Simulation summary

LDA run on O1 Zn1, (10-10) plane strained biaxially by -2.4% (remark: without LO-TO splitting) finished: ω_max(Γ) = 560 cm-1 [experiment: unstrained O1 Zn1 (P63mc): highest zone-centre phonon = 551.7 cm⁻¹ (single crystal, 10 K, inelastic neutron scattering)]
PET-OMat-S (machine-learned potential) run on trigonal In4 P1 Sb3 in P3m1 (remark: without LO-TO splitting) finished: ω_max(Γ) = 275 cm-1
SevenNet-l3i5 (machine-learned potential) run on SrNiGa3 in I4mm (remark: without LO-TO splitting) finished: ω_max(Γ) = 219 cm-1
PBEsol run on tetragonal Ba1 Ga3 La2 in P4/mmm (remark: without LO-TO splitting) finished: ω_max(Γ) = 123 cm-1
PET-OMat-S+D3(BJ) (machine-learned potential) run on tetragonal As1 O5 V1 in P4/nmm (remark: without LO-TO splitting) finished: ω_max(Γ) = 983 cm-1
PET-OMat-S (machine-learned potential) run on orthorhombic Al1 As2 Ga3 Sb2 in Fmm2 (remark: without LO-TO splitting) finished: ω_max(Γ) = 316 cm-1
Stillinger-Weber (force field) run on rhombohedral Cd4 S5 Te2 Zn3 in R3m, pressure: 1.5 GPa (remark: without LO-TO splitting) finished: ω_max(Γ) = 443 cm-1
r²SCAN run on Li2Sc2STe3 in C2, on the lattice of Li2In2STe3 (remark: without LO-TO splitting) finished: ω_max(Γ) = 332 cm-1
r²SCAN run on triclinic O5 Ta1 V1 in P-1 (remark: without LO-TO splitting) finished: ω_max(Γ) = 958 cm-1
r²SCAN run on rhombohedral F6 Pb1 Sr1 in R-3, at the lattice parameters of BaPbF₆ (remark: without LO-TO splitting) finished: ω_max(Γ) = 507 cm-1
PBEsol run on monoclinic Be2 Se3 Zn1 in Cc, (001) plane strained biaxially by +2.4% (remark: without LO-TO splitting) finished: ω_max(Γ) = 517 cm-1
LDA run on tetragonal Cu2 Ga1 Ir1 in P4/mmm (remark: doubtful: differences from other cells or methods may come from unequal k-meshes, smearings or other settings; without LO-TO splitting) finished: ω_max(Γ) = 252 cm-1
PBEsol run on InAl2As2Sb in Pm, on the lattice of GaAl2As2Sb (remark: without LO-TO splitting) finished: ω_max(Γ) = 382 cm-1
PET-OMat-S (machine-learned potential) run on hexagonal O1 Ti1 in P-62m, (0001) plane strained biaxially by +4.5% (remark: without LO-TO splitting) finished: ω_max(Γ) = 511 cm-1
rVV10 run on trigonal Se5 Te1 Ti3 in P3m1, at the lattice parameters of Zr₃Se₅Te (remark: without LO-TO splitting) finished: ω_max(Γ) = 252 cm-1
HSE06+D3(BJ) run on monoclinic Hf2 S2 Se4 Zr1 in C2/m, (001) plane strained biaxially by -2% (remark: without LO-TO splitting) finished: ω_max(Γ) = 328 cm-1